DFT results

rev-vdW-DF2 predicts that the neutral Si vacancy in monoclinic Nb$_5$SiAs$_2$ (C2/c) (32 atoms/cell) has a density of states within about 0.4 eV of the Fermi energy of 0.574 states/eV per atom.
DFT-r2SCAN predicts that hexagonal Nb$_3$Ti$_2$Ge$_3$ (P6$_3$/mcm) has a density of states within about 0.4 eV of the Fermi energy of 0.837 states/eV per atom.
DFT-PBEsol predicts that the neutral Al vacancy (next to 6 Al and 6 W) in hexagonal AlWTiC (P$\bar{6}$m2) (32 atoms/cell) has a density of states within about 0.4 eV of the Fermi energy of 0.445 states/eV per atom.
DFT-PBEsol predicts that a neutral Ni-on-Ir antisite in MgNi2IrO6 (R3) (40-atom cell) has a density of states within about 0.4 eV of the Fermi energy of 0.540 states/eV per atom, a spin polarization around the Fermi energy of 19.22 %, a net μ$_{spin}$ per cell of 4.983 μ_B and a maximum site-projected spin moment of 0.775 μ_B.
DFT-r2SCAN gives ZrTi3V8 (P3m1) a density of states within about 0.4 eV of the Fermi energy of 1.798 states/eV per atom.
DFT-HSE06 predicts that alpha-W (remark: doubtful) has a density of states within about 0.4 eV of the Fermi energy of 0.411 states/eV per atom.
DFT-HSE06 gives Pt12HfIn7 (P3m1) (far pair) a density of states within about 0.4 eV of the Fermi energy of 0.198 states/eV per atom.
optB88-vdW predicts that a neutral P vacancy (6-fold site) in ScNi6P4 (P-6m2) (33-atom cell) has a density of states within about 0.4 eV of the Fermi energy of 0.545 states/eV per atom.
DFT-PBEsol gives orthorhombic Au$_2$CoLa$_5$ (Pbam) a density of states within about 0.4 eV of the Fermi energy of 1.076 states/eV per atom, a Hill shear modulus of 12.87 GPa, an aggregate Young's modulus Y (VRH) of 35.76 GPa, a Voigt-Reuss-Hill Poisson ratio ν$_{VRH}$ of 0.389, a longitudinal sound velocity v$_l$ (polycrystalline) of 2.866 km s⁻¹ and a transverse acoustic velocity v$_T$ in polycrystalline form of 1.222 km s⁻¹.
DFT-HSE06 predicts that monoclinic Y$_4$CSeS$_2$ (P2/m) has a density of states within about 0.4 eV of the Fermi energy of 0.238 states/eV per atom, a Hill shear modulus of 66.23 GPa, an aggregate Young's modulus Y (VRH) of 161.9 GPa and a Voigt-Reuss-Hill Poisson ratio ν$_{VRH}$ of 0.222.
DFT-r2SCAN predicts that neutral N in an interstitial position in tetragonal In$_4$Ir$_4$Ba$_3$ (I$\bar{4}$2m) (33 atoms/cell) has a density of states within about 0.4 eV of the Fermi energy of 0.616 states/eV per atom.
MS-B86bl predicts that Ni substituting for Co (next to 9 Co and 3 Ir) in IrCo2Ag (R-3m) (25% Ni) has a density of states within about 0.4 eV of the Fermi energy of 0.958 states/eV per atom, a spin polarization around the Fermi energy of -42.91 %, a net μ$_{spin}$ per cell of 6.012 μ_B and a maximum site-projected spin moment of 1.935 μ_B.
N12 predicts that a Zn-for-In substitution (next to 3 Pd, 2 Pt and 6 Ti) in hexagonal In$_2$PdPtTi$_2$ (P$\bar{6}$m2) (site fraction 1/12) has a density of states within about 0.4 eV of the Fermi energy of 0.779 states/eV per atom.
mBEEF predicts that a W-for-Al substitution in cubic AlFe (Pm$\bar{3}$m) (site fraction 1/16) (remark: doubtful: the cells may be in different spin or electronic states, so their differences needn't come from the stated change) has a density of states within about 0.4 eV of the Fermi energy of 0.551 states/eV per atom, a spin polarization around the Fermi energy of -61.65 %, a net μ$_{spin}$ per cell of 9.735 μ_B and a maximum site-projected spin moment of 1.397 μ_B.
DFT-HSE06 gives the neutral Ru vacancy in cubic Ir$_3$Ru (Pm$\bar{3}$m) (32 atoms/cell) a density of states within about 0.4 eV of the Fermi energy of 0.658 states/eV per atom.
DFT-HSE06 gives ZrCuGeAs (P4/nmm) a density of states within about 0.4 eV of the Fermi energy of 0.119 states/eV per atom.
r2SCAN+rVV10 predicts that a Ge-for-Fe substitution in Heusler GaCo$_2$Fe (site fraction 1/8) has a density of states within about 0.4 eV of the Fermi energy of 0.449 states/eV per atom, a spin polarization around the Fermi energy of -12.65 %, a net μ$_{spin}$ per cell of 37.21 μ_B and a maximum site-projected spin moment of 2.972 μ_B.
r2SCAN+rVV10 predicts that triclinic Sn$_2$Ni$_3$Sb$_2$ (P1) has a density of states within about 0.4 eV of the Fermi energy of 0.406 states/eV per atom.
DFT-PBEsol predicts that Ni₂TbSi₂ (I4/mmm) has a density of states within about 0.4 eV of the Fermi energy of 1.766 states/eV per atom, a spin polarization around the Fermi energy of -64.98 % and a maximum site-projected spin moment of 5.974 μ_B.
DFT-PBEsol predicts that a Cl-for-Se substitution in tetragonal Cu$_3$AsSe$_4$ (I$\bar{4}$2m) (site fraction 1/16) has a density of states within about 0.4 eV of the Fermi energy of 0.406 states/eV per atom.
r2SCAN+rVV10 predicts that a Li-for-Zn substitution in tetragonal Ga$_3$ZnRh$_4$La$_2$ (P$\bar{4}$m2) (site fraction 1/4) has a density of states within about 0.4 eV of the Fermi energy of 0.447 states/eV per atom.
r2SCAN+rVV10 predicts that L12 Fe$_3$Ge has a density of states within about 0.4 eV of the Fermi energy of 0.453 states/eV per atom, a spin polarization around the Fermi energy of -3.53 % and a maximum site-projected spin moment of 2.728 μ_B. Measurements on it find an ordered moment of 2.2 μB (for Fe, by magnetisation measurements).
DFT-r2SCAN gives a neutral Pt-on-Zn antisite in PtPd9Zn2 (P4/mmm) (48-atom cell) a density of states within about 0.4 eV of the Fermi energy of 1.108 states/eV per atom.
DFT (LDA) predicts that rhombohedral Fe$_2$Se$_3$ (R$\bar{3}$c) has a density of states within about 0.4 eV of the Fermi energy of 0.884 states/eV per atom.
DFT-r2SCAN predicts that the (001) surface plane of cubic BiZr (P2$_1$3) (8.6 Å slab) has a density of states within about 0.4 eV of the Fermi energy of 0.586 states/eV per atom.
DFT-r2SCAN gives As substituting for Ge in YCoRuGe2 (I-4m2) (10% As) a density of states within about 0.4 eV of the Fermi energy of 0.431 states/eV per atom.
optB88-vdW gives Mo8Ru (I4/mmm) a density of states within about 0.4 eV of the Fermi energy of 0.880 states/eV per atom.
DFT-PBEsol predicts that monoclinic Hf$_2$YCa$_3$As$_6$ (C2/m) has a density of states within about 0.4 eV of the Fermi energy of 0.285 states/eV per atom, a Hill shear modulus of 41.35 GPa, an aggregate Young's modulus Y (VRH) of 104.1 GPa, a Voigt-Reuss-Hill Poisson ratio ν$_{VRH}$ of 0.259, a longitudinal sound velocity v$_l$ (polycrystalline) of 4.551 km s⁻¹ and a transverse acoustic velocity v$_T$ in polycrystalline form of 2.596 km s⁻¹.
DFT-r2SCAN gives Hf substituting for Ti (site 2 of 3) in Ti5Ru6Zn (C2/m) (1 in 10) a density of states within about 0.4 eV of the Fermi energy of 0.482 states/eV per atom.
DFT-HSE06 predicts that the neutral Ag vacancy (site 2 of 3) in monoclinic Ag$_3$Pt$_2$ (P2/m) (30 atoms/cell) has a density of states within about 0.4 eV of the Fermi energy of 0.346 states/eV per atom.
optB88-vdW gives a Cr-for-Ta substitution in 1T-TaS$_2$ (P$\bar{3}$m1) (11.1% Cr doping) a density of states within about 0.4 eV of the Fermi energy of 0.442 states/eV per atom, a spin polarization around the Fermi energy of -6.59 %, a net μ$_{spin}$ per cell of 2.206 μ_B and a maximum site-projected spin moment of 2.450 μ_B.
DFT-r2SCAN predicts that TiWCrCo5 (Amm2) (remark: doubtful) has a density of states within about 0.4 eV of the Fermi energy of 0.811 states/eV per atom, a spin polarization around the Fermi energy of 10.15 % and a maximum site-projected spin moment of 2.463 μ_B.